Task: estimate the r2SCAN meta-GGA result for barium cobalt nitride (BaCo2N2) (I4/mcm, #140).
Answer: volume 16.4 Å^3/atom

Q: What does r2SCAN+U give for manganese tin oxide (Mn2Sn3O8) (C2/m, #12)?
A: The volume is 13.0 Å^3/atom.

Task: estimate the r2SCAN+rVV10 result for a (11-1)-oriented surface of Ba2GeP2 (P2_1/c, #14).
Answer: surface energy 0.63 J m-2

Task: estimate the r2SCAN+U result for MnWO4 (P2/c) (remark: without scattering by spins).
Answer: a-axis lattice thermal conductivity κ_lat at 300 K (r2SCAN+U, phonon BTE) 5.05 W/(m K), lattice contribution to the thermal conductivity along b at 300 K (Peierls–Boltzmann equation, r2SCAN with a Hubbard U correction) 3.61 W/(m K), κL along c at 300 K (r2SCAN+U, phonon BTE) 7.65 W/(m K), largest eigenvalue of κ_lat (r2SCAN+U, phonon BTE, T = 300 K) 7.69 W/(m K) and directionally averaged isotopically pure lattice thermal conductivity κ_lat at 300 K from the Boltzmann transport equation with r²SCAN+U 5.45 W/(m K)

Task: estimate the r2SCAN+rVV10 result for a (112)-oriented surface of intermetallic Zr2Zn (I4/mmm, #139).
Answer: surface energy 2.02 J m-2

Task: estimate the r2SCAN meta-GGA result for Zr4BN3 (R-3m, #166) (spin-orbit: if heavy).
Answer: lowest principal value of ρe-ph at 300 K from r2SCAN with any correction for spin-orbit interaction 30.97 uOhm cm, ρ_max/ρ_min over directions (r2SCAN, SOC-corrected where applicable) 1.20, electrical resistivity due to phonon scattering at 77 K in the Ziman approximation, using r2SCAN with any correction for spin-orbit interaction 3.38 uOhm cm, relative increase in electron-phonon resistivity with temperature at 300 K in r²SCAN (spin-orbit correction included, if any) 0.420 % per K, τ_Drude (300 K, r2SCAN, SOC-corrected where applicable) 6.1 fs and bare plasma frequency from the r2SCAN functional, after any correction for spin-orbit effects 4.94 eV

Q: What does r2SCAN, for the best-conducting or the mean polarisation give for intermetallic BaPdGa (P2_13, #198) (remark: above a zero of ε1 at 1.00 eV that is too damped to count)?
A: The lowest plasmon energy ħω_p (highest-conductivity or averaged polarization) is 8.45 eV.

Task: estimate the r2SCAN meta-GGA result for intermetallic TcFe5 (P-3m1, #164).
Answer: modulus of elasticity in shear 76 GPa and modulus of elasticity 202 GPa

Task: estimate the r2SCAN meta-GGA result for ZrNi5B2 (Immm).
Answer: product λ⟨ω²⟩ of EPC constant and mean square phonon frequency in r2SCAN, with any SOC correction 235 meV², ω_log (r2SCAN, with any SOC correction) 24.6 meV and pair-breaking current density in the absence of defects 0.00 MA/cm²

Task: estimate the HSE06 hybrid DFT result for strontium thorium selenide (Sr3ThSe7) (Imm2, #44).
Answer: computed VBM–CBM gap 1.41 eV

Q: What does BSE on r2SCAN give for BaZrN2 (P4/nmm)?
A: The linear dichroism at the N 1s absorption edge is 1.55 Mb and the redshift of the first nitrogen K-edge peak from the conduction band onset by the Bethe-Salpeter equation is -0.8 eV.

When Ca3V2O8 (R3c) is measured, the band gap is 3.55 eV (powder, UV-vis diffuse reflectance).
Q: What does r2SCAN0 give for Ca3V2O8 (Cmce)?
A: The computed VBM–CBM gap is 6.47 eV.

Q: What does r2SCAN+U give for Ni3ZnB4O10 (P1, #1)?
A: The modulus of elasticity in shear is 58 GPa and the modulus of elasticity is 153 GPa.

Q: What does DD-RSH-CAM with spin-orbit coupling give for Bi2MoO6 (Pca21)?
A: The computed smallest vertical gap relative to the band gap Eg, both from DD-RSH-CAM is 0.02 eV.

Q: What does r2SCAN meta-GGA give for yttrium iridium oxide (Y6IrO12) (R-3, #148)?
A: The modulus of elasticity in shear is 72 GPa and the modulus of elasticity is 186 GPa.

Q: What does HSE06 hybrid DFT give for CrGeSbO6 (P4_2nm, #102) (remark: without scattering by spins)?
A: The κ_lat (a axis, 300 K, HSE06 BTE) is 32.06 W/(m K), the lattice contribution to the thermal conductivity along b at 300 K (Boltzmann transport, HSE06 hybrid functional) is 32.06 W/(m K), the c-axis κl at T = 300 K obtained by solving the BTE at the HSE06 level is 40.36 W/(m K), the direction-averaged LTC in the isotopically pure limit at 300 K (phonon BTE at the HSE06 level) is 35.72 W/(m K) and the phonon thermal conductivity in the direction of highest conductivity at 300 K from HSE06 Boltzmann transport calculations is 40.36 W/(m K).